Calculated properties

At the PBE level, Ta2O5 (space group Cmmm, orthorhombic) (-2.4% uniaxial strain along [001]) (remark: without LO-TO splitting) shows a highest Γ-point phonon frequency of 833 1/cm.
At the PBE level, Cs2O (space group R-3m, rhombohedral) (-2% biaxial strain in the (0001) plane) (remark: without LO-TO splitting) shows a highest Γ-point phonon frequency of 287 1/cm.
According to PET-OMat-S (machine-learned potential), ordered In0.5Ga0.5N (space group P-4m2, tetragonal) (+1.8% shear strain between [110] and [001]) (remark: without LO-TO splitting) has a highest Γ-point phonon frequency of 590 1/cm.
At the PBEsol level, PbSrTi2O6 (space group Fm-3m) (on the lattice of BaSrTi2O6) (remark: without LO-TO splitting) shows a highest Γ-point phonon frequency of 781 1/cm.
According to LDA, TlTcO4 (space group I41/a, tetragonal) (remark: without LO-TO splitting) has a highest Γ-point phonon frequency of 912 1/cm.
At the PET-OMat-S (machine-learned potential) level, hcp Ag (space group P63/mmc) (-3% biaxial strain in the (0001) plane) (remark: without LO-TO splitting) shows a highest Γ-point phonon frequency of 158 1/cm.
According to PBE, GeSb2S4 (space group I-4m2) (remark: without LO-TO splitting) has a highest Γ-point phonon frequency of 220 1/cm.
According to PBE, Ni2InSb (space group Immm, orthorhombic) (at 8 GPa) (remark: without LO-TO splitting) has a highest Γ-point phonon frequency of 164 1/cm.
At the PBEsol level, clausthalite (PbSe) (remark: without LO-TO splitting) shows a highest Γ-point phonon frequency of 49 1/cm. When PbSe (Fm-3m) is measured, the zone-centre TO phonon is 44 cm⁻¹ (300 K).
According to MACE-MPA-0 (machine-learned potential), ordered PbZr0.5Ti0.5O3 (space group P4/mmm, tetragonal) (remark: without LO-TO splitting) has a highest Γ-point phonon frequency of 716 1/cm.
At the LDA level, HgZnSe2 (space group P3m1) (remark: without LO-TO splitting) shows a highest Γ-point phonon frequency of 218 1/cm.
At the PET-OMAD-S (machine-learned potential) level, tetragonal BaTiO3 (space group P4mm) (remark: without LO-TO splitting) shows a highest Γ-point phonon frequency of 520 1/cm. Experimentally, it has a highest zone-centre phonon of 515 cm⁻¹ (single crystal, Raman).
According to MACE-MPA-0 (machine-learned potential), YNbSi4 (space group I4/mmm) (remark: without LO-TO splitting) has a highest Γ-point phonon frequency of 322 1/cm.
At the PET-OMat-S (machine-learned potential) level, WCrO6 (space group P6/mmm, hexagonal) (remark: without LO-TO splitting) shows a highest Γ-point phonon frequency of 953 1/cm.
According to PET-OMAD-S (machine-learned potential), an isolated sheet of AgP2BiS6 (remark: without LO-TO splitting) has a highest Γ-point phonon frequency of 557 1/cm.
At the PBE level, Tl3BrI2 (space group P4/mmm, tetragonal) (remark: without LO-TO splitting) shows a highest Γ-point phonon frequency of 88 1/cm.
At the PET-OMat-S (machine-learned potential) level, SnSi5 (space group P3m1, trigonal) (remark: without LO-TO splitting) shows a highest Γ-point phonon frequency of 477 1/cm.
At the GFN1-xTB (tight binding) level, ordered Si0.5Ge0.25Sn0.25 (space group Pm, monoclinic) (remark: without LO-TO splitting) shows a highest Γ-point phonon frequency of 490 1/cm.
According to PBE, Pb2GeSe3 (space group P-3m1, trigonal) (remark: without LO-TO splitting) has a highest Γ-point phonon frequency of 160 1/cm.
At the PBE+D3 level, Sb2STe2 (space group R3m, rhombohedral) (at 1.5 GPa) (remark: without LO-TO splitting) shows a highest Γ-point phonon frequency of 209 1/cm.
According to LDA, an isolated sheet of TiSe2 (remark: without LO-TO splitting) has a highest Γ-point phonon frequency of 312 1/cm.
According to MACE-MPA-0 (machine-learned potential), an isolated sheet of ordered In0.5Ga0.5S (-1% biaxial strain in its plane) (remark: without LO-TO splitting) has a highest Γ-point phonon frequency of 307 1/cm.
According to PET-OMat-S (machine-learned potential), Li3LaBi2 (space group P-3m1) (+1% biaxial strain in the (0001) plane) (remark: without LO-TO splitting) has a highest Γ-point phonon frequency of 327 1/cm.
According to PBEsol, ScGa2AlN4 (space group P-42m) (at 8 GPa) (remark: without LO-TO splitting) has a highest Γ-point phonon frequency of 722 1/cm.
At the r2SCAN+rVV10 level, an isolated sheet of CoBr2 (remark: not the ground state; doubtful; without LO-TO splitting) shows a highest Γ-point phonon frequency of 214 1/cm.
According to PBE, hcp Ru (space group P63/mmc) (+2.25% biaxial strain in the (10-10) plane, other dimensions held) (remark: without LO-TO splitting) has a highest Γ-point phonon frequency of 213 1/cm.
At the PBEsol level, PbGe (space group F-43m, cubic) (remark: without LO-TO splitting) shows a highest Γ-point phonon frequency of 179 1/cm.
At the WC level, TaNbC2 (space group P4/mmm) (+1.5% uniaxial strain along [110], other dimensions held) (remark: without LO-TO splitting) shows a highest Γ-point phonon frequency of 620 1/cm.
According to rVV10, ordered Sn0.5Ge0.5Se (space group Pmc21, orthorhombic) (-4.5% uniaxial strain along [100], other dimensions held) (remark: without LO-TO splitting) has a highest Γ-point phonon frequency of 206 1/cm.
According to PBE+D3, GaAs (+1.5% shear strain between [110] and [001]) (remark: without LO-TO splitting) has a highest Γ-point phonon frequency of 265 1/cm. In the lab, unstrained GaAs (F-43m) shows a highest zone-centre phonon of 269 cm⁻¹ (far-infrared ellipsometry).
At the PET-OMAD-S (machine-learned potential) level, CaCdIn10 (space group P6/mmm, hexagonal) (remark: without LO-TO splitting) shows a highest Γ-point phonon frequency of 188 1/cm.
At the r2SCAN level, NaCl-type HfC (remark: without LO-TO splitting) shows a highest Γ-point phonon frequency of 421 1/cm.